[CHGNet 0.3.0 (machine-learned potential)] CaF2-type NiSi2: volume = 13.1 Å³ per atom [experimental value: volume 13.17 Å³/atom (diffraction)]
[PW91] MoTe2, two-dimensional crystal: electron affinity = 3.67 eV
[HSE06] Al2N4ScY [Pmm2, no. 25], uniaxial strain ε = -4.5% along [100]: calculated smallest direct gap = 1.830 eV
[MACE-MPA-0 (machine-learned potential)] BaO6Sc2Sn [R3, no. 146]: lowest optical phonon at the zone centre (negative if imaginary) = 92.94 cm⁻¹
[PBE] Mg2O4Si [P-3m1, no. 164]: calculated smallest direct gap = 4.805 eV [experimental value: Mg2O4Si (forsterite, Pnma): optical gap 7.5 eV (single crystal, onset of absorption, possibly excitonic, band gap may be higher, optical transmission)]
[r²SCAN] MgO6Sn2Zn [R3, no. 146], constrained to the CdZnSn2O6 lattice: hole mass (harmonic mean over directions) = 2.400 m_e
[rev-vdW-DF2] CuSe4W [P2/m, no. 10]: energy of formation = -0.15 eV per atom
[r²SCAN] AlGa3N4 [Cm, no. 8], constrained to the In3AlN4 lattice: calculated band gap = 1.18 eV [experimental value: AlGa3N4 (alloy, P63mc): band gap 3.95 eV (film, 106 nm, 300 K, spectroscopic ellipsometry)]
[vdW-DF] O6SnSr2Zr [Amm2, no. 38]: mean electron mass = 0.31 electron masses
[PBEsol] MoSe5Zr [I4mm, no. 107]: energy of formation = -0.23 eV per atom
[PBE] O2PbSeV [P4/mmm, no. 123]: energy of formation = -1.20 eV per atom
[PBEsol] SnTe2Zn, two-dimensional crystal, biaxial in-plane strain ε = -1.5% (remark: doubtful): electron affinity = 4.72 eV
[PBE] MoRuTaW [F-43m, no. 216], +3% biaxial strain parallel to (001): density of states within about 0.2 eV of the Fermi level = 0.868 states/eV per atom, mean Fermi velocity = 3.454 10⁵ m/s, energy relative to the unstrained cell = 39.87 meV/atom, mean in-plane stress, positive in tension = 12.68 GPa
[rev-vdW-DF2] ReW4 [R-3m, no. 166]: density of states within about 0.2 eV of the Fermi level = 0.668 states/eV per atom
[PBE0@PBE] HfO6PbSr2 [Fm-3m, no. 225], 4.5 GPa: calculated smallest direct gap = 5.357 eV
[SevenNet-0 (machine-learned potential)] Ba2InLiO4 [P4/mmm, no. 123]: energy of formation = -2.06 eV per atom
[PBEsol] Mo3O8W [Cmmm, no. 65]: volume = 10.9 Å³ per atom
[PET-OMat-S (machine-learned potential)] Hf2ZrTi2N5 [I4/mmm], -1.5% biaxial strain in the (001) plane: energy relative to the unstrained cell = 9.372 meV/atom, mean in-plane stress, positive in tension = -9.365 GPa
[PET-OMAD-S (machine-learned potential)] LaPt2Zn [P4/mmm, no. 123]: elastic constant C11 = 102.8 GPa, elastic constant C12 = 117.5 GPa, elastic constant C13 = 107.2 GPa, elastic constant C33 = 223.2 GPa, elastic constant C44 = 27.35 GPa
[PBEsol] Mg3O8Zn5 [P3m1, no. 156], uniaxial strain ε = +3% along [1-100]: volume = 11.9 Å³ per atom
[MS2] C3Hf2Ta [P-3m1, no. 164]: volume = 11.8 Å³ per atom
[PET-OMat-S (machine-learned potential)] GaP3Ti2 [P-6m2, no. 187]: volume = 16.4 Å³ per atom
[PBE] Ag8AuIn2Sb [Amm2, no. 38]: energy of formation = -0.01 eV per atom
[PBE] AlInMgO4 [R3m, no. 160] (remark: without LO-TO splitting): top optical phonon = 683 cm⁻¹
[PBEsol] PtCo2Ni [P3m1]: energy of formation = 0.02 eV per atom
[PET-OMat-S (machine-learned potential)] Br4K2Pt [P4/mmm, no. 123]: lowest optical phonon at the zone centre (negative if imaginary) = 39.63 cm⁻¹
[r²SCAN] CuSbTe2 [R3m, no. 160]: energy of formation = 0.09 eV per atom
[PBE] MoN2Nb [P3m1, no. 156] (remark: doubtful: it includes the strain energy of another functional's geometry): energy of formation = -0.44 eV per atom
[PBE] cassiterite (O2Sn): volume = 12.6 Å³ per atom [experimental value: volume 11.91 Å³/atom (diffraction)]
[MACE-MPA-0 (machine-learned potential)] O3W [P-42_1m, no. 113], uniaxial strain ε = +1.5% along [110] (remark: doubtful): lowest optical phonon at the zone centre (negative if imaginary) = 13.53 cm⁻¹
[PBE] Mo4NbTi [P2/m, no. 10], 6 GPa: density of states within about 0.2 eV of the Fermi level = 0.740 states/eV per atom
[HSEsol] Se4SnZr, two-dimensional crystal (remark: doubtful: the gap is so narrow that the bands may be crossed or inverted): calculated smallest direct gap = 0.817 eV